Computed values

K3TlBr4 (space group Pm-3m, cubic); PET-OMAD-S (machine-learned potential); mean atomic volume: 35.1 Å³ per atom
IrGe (space group P63/mmc); HSE06 hybrid DFT (remark: doubtful: it includes the strain energy of another functional's geometry); enthalpy of formation: -0.38 eV atom⁻¹; vs observed: IrGe (Pnma): formation enthalpy -66.21 kJ/mol, or -0.3431 eV/atom (direct synthesis calorimetry)
Rh5Pt (space group P4/mmm, tetragonal); DFT (PBEsol); enthalpy of formation: -0.01 eV atom⁻¹
Sr2CdSi (space group Amm2, orthorhombic), at the lattice parameters of Sr2InSi; DFT (PBEsol) (remark: doubtful); electron-phonon resistivity at 300 K: 123.8 μΩ-cm
Al8NP7 (space group P-4m2, tetragonal); DFT (PBEsol); enthalpy of formation: -0.61 eV atom⁻¹
AlB3Sb2As2 (space group Cm, monoclinic); rSCAN (remark: doubtful: it includes the strain energy of another functional's geometry); enthalpy of formation: 0.23 eV atom⁻¹
ordered In0.5Al1.5NAs (space group P3m1, trigonal); r2SCAN meta-GGA; calculated band gap: 0.00 eV
TaAuAl (space group P4/nmm, tetragonal); DFT (PBEsol) (remark: without LO-TO splitting); maximum zone-center phonon frequency (no LO-TO splitting): 267 cm^-1
pyrochlore Sc2Si2O7 (space group Fd-3m, cubic); DD-r2SCANH; calculated band gap: 6.75 eV
Na4Be4AsP3 (space group I4mm), at 9 GPa; r2SCAN+D4; lowest optical-branch frequency at the BZ center (negative for an imaginary mode): 153.8 cm^-1; relative permittivity εr (electronic contribution, averaged over directions): 6.835; zero-frequency electronic refractive index (directional average): 2.614
CdHe2HfF6 (space group Fm-3m, cubic); DFT-LDA (remark: without LO-TO splitting); maximum zone-center phonon frequency (no LO-TO splitting): 690 cm^-1
BaCaScTaO6 (space group F-43m); MACE-MPA-0 (machine-learned potential); highest Γ-point phonon frequency of the simulation cell: 820.8 cm^-1
HfRhPdSn (space group F-43m, cubic), at the lattice parameters of HfRhNiSn; HISS; density of states within about 0.2 eV of the Fermi energy: 0.399 states/eV per atom; Fermi velocity averaged over the Fermi surface: 5.570 10⁵ m/s
TiFeTe (space group F-43m); DFT (PBEsol); mean atomic volume: 16.3 Å³ per atom
Ni5Al (space group Cmmm, orthorhombic), under uniaxial strain of -4.5% in the [001] direction; MS-B86bl; magnetic moment per atom: 0.33 μ_B/atom
NbPt (space group P4/nmm, tetragonal); DFT (PBEsol) (remark: without LO-TO splitting); maximum zone-center phonon frequency (no LO-TO splitting): 251 cm^-1
Ta2V3Re (space group R-3m, rhombohedral); PET-OMat-S (machine-learned potential); enthalpy of formation: -0.29 eV atom⁻¹
ScPtRhIn (space group F-43m, cubic); DFT-LDA; density of states within about 0.2 eV of the Fermi energy: 0.722 states/eV per atom; Fermi velocity averaged over the Fermi surface: 4.651 10⁵ m/s
anatase-type TaNO; PET-OMat-S (machine-learned potential); mean atomic volume: 13.3 Å³ per atom; vs observed: TaNO (P21/c): volume 10.66 Å³/atom (diffraction)
CaAuSi (space group P-6m2), on the lattice of SrAuSi; r2SCAN meta-GGA; electron-phonon resistivity at 300 K: 20.2 μΩ-cm
Pb5SnS5Se (space group P3m1, trigonal), +2.4% (0001) biaxial strain; PET-MAD-S 1.6 (machine-learned potential); mean atomic volume: 27.4 Å³ per atom
B3AlP3As (space group Amm2, orthorhombic), under 1.5 GPa pressure; MACE-MPA-0 (machine-learned potential); lowest optical-branch frequency at the BZ center (negative for an imaginary mode): 96.55 cm^-1
Ti3Ru (space group Cmcm, orthorhombic); HSE06 hybrid DFT; density of states within about 0.2 eV of the Fermi energy: 0.673 states/eV per atom
ordered Hf0.8Zr0.2S1.8Te0.2 (space group P3m1, trigonal), under uniaxial strain of +3% in the [11-20] direction; SCAN+rVV10; density of states within about 0.4 eV of the Fermi energy: 0.191 states/eV per atom